Simulation summary

With LDA, we obtain for Sc6AsN5 (P31m) (-0.5% biaxial strain in the (0001) plane) a volume of 14.9 Å3/atom. With r²SCAN, we obtain for In3PAs2 (Pm) (Pm ordered phase, 44% dissimilar pairs) a volume of 27.5 Å3/atom. Calculations on BaMoV2O8 (P-3m1) with r²SCAN yield a volume of 16.0 Å3/atom. With GGA-PBEsol, we obtain for RhCo6Al (P-6m2) a volume of 11.1 Å3/atom. Calculations on TaAs (tantalum monoarsenide) (I4_1md) (uniaxial [100] strain of +2%) with PET-OMat-S (machine-learned potential) yield a volume of 17.7 Å3/atom. Calculations on B27-titanium monoboride (uniaxial [100] strain of +4.5%) with SevenNet-l3i5 (machine-learned potential) yield a volume of 10.9 Å3/atom. When unstrained TiB (Pnma) is measured, the volume is 10.67 Å³/atom (diffraction). With WC, we obtain for perovskite KZnF3 (Pm-3m) (+1.2% biaxial strain in the (110) plane) a volume of 13.5 Å3/atom. Experiment gives unstrained KZnF3 (Pm-3m) a volume of 13.29 Å³/atom (diffraction). Calculations on Fe5NiSi2 (P-4m2) with SevenNet-l3i5 (machine-learned potential) yield a volume of 11.0 Å3/atom. Calculations on Fe3PtNi12 (P4/mmm) with r2SCAN+rVV10 yield a volume of 11.0 Å3/atom. Calculations on 2H-tantalum(IV) sulfide (P6_3/mmc) (+0.5% (0001) biaxial strain) with LDA yield a volume of 18.0 Å3/atom. As measured, unstrained TaS2 (P63/mmc) has a volume of 19.18 Å³/atom (diffraction). With SevenNet-0+D3(BJ) (machine-learned potential), we obtain for TiGeO4 (C2/m) a volume of 11.1 Å3/atom. Calculations on LaCoGaSi (Cmcm) with HSE yield a volume of 18.6 Å3/atom. With GGA-PBEsol, we obtain for Sm4SbSe3 (I4/mmm) (-3% (001) biaxial strain) a volume of 26.2 Å3/atom. With r2SCAN+rVV10, we obtain for gamma-titanium monoaluminide (P4/mmm) (uniaxial [110] strain of +0.75%) a volume of 16.0 Å3/atom. Calculations on Li2SnGeTe4 (Cm) with r²SCAN (remark: doubtful: it relaxed to a cell whose proportions differ from the given one's by over 8%) yield a volume of 31.9 Å3/atom. With rev-vdW-DF2, we obtain for Sn3Si5C6Ge2 (P3m1) (+0.8% (0001) biaxial strain) a volume of 15.3 Å3/atom. Calculations on 2H delafossite copper(I) gallium oxide (uniaxial [0001] strain of -1%) with GGA-PBEsol yield a volume of 10.9 Å3/atom. In the lab, unstrained CuGaO2 (R-3m) shows a volume of 11.32 Å³/atom (diffraction). Calculations on Zr2Ir3CuSi4 (P-4m2) with GGA-PBEsol yield a volume of 15.3 Å3/atom. With GGA-PBEsol, we obtain for CoPtGeSi (Pmc21) a volume of 13.7 Å3/atom. Calculations on Pd2NiIn (P4/mmm) with r2SCAN+rVV10 yield a volume of 14.8 Å3/atom. With BEEF-vdW, we obtain for Sr2Ni2Al (Immm) a volume of 23.7 Å3/atom. Calculations on InAl4PSb4 (R3m) with MACE-MPA-0 (machine-learned potential) yield a volume of 28.9 Å3/atom. With rev-vdW-DF2, we obtain for As2SO2 (P1) (P1 ordered phase, 56% dissimilar pairs) a volume of 19.9 Å3/atom. With GGA-PBEsol, we obtain for Na2AgTlF6 (R3) a volume of 15.1 Å3/atom. Calculations on Ti3MoGe2 (P-3m1) with r²SCAN yield a volume of 15.4 Å3/atom. Calculations on RbK4CuSb2 (R-3m) with HSE yield a volume of 36.9 Å3/atom. With PET-OMAD-S (machine-learned potential), we obtain for L12 Pd3Sn (Pm-3m) (-3% (111) biaxial strain) a volume of 15.1 Å3/atom. Experiment gives unstrained Pd3Sn (Pm-3m) a volume of 15.71 Å³/atom (diffraction). Calculations on BaSCl (C2/m) with GGA-PBEsol yield a volume of 28.2 Å3/atom. With MACE-MPA-0 (machine-learned potential), we obtain for Nb3Al (triniobium aluminide) (P4/mmm) a volume of 17.5 Å3/atom. Calculations on delafossite silver aluminum oxide (R-3m) (uniaxial [11-20] strain of -0.75%) with HSE yield a volume of 11.0 Å3/atom. Measurements on unstrained AgAlO2 (P63/mmc) find a volume of 11.09 Å³/atom (diffraction). With SevenNet-0 (machine-learned potential), we obtain for PuS (plutonium monosulphide) (P6_3/mmc) (starting from the NiAs-type structure) (remark: doubtful: it relaxed to a cell whose proportions differ from the given one's by over 8%) a volume of 22.5 Å3/atom. In experiments on PuS (Fm-3m), the volume is 21.21 Å³/atom (diffraction). Calculations on GeSi4C (P3m1) with r2SCAN+rVV10 yield a volume of 17.1 Å3/atom.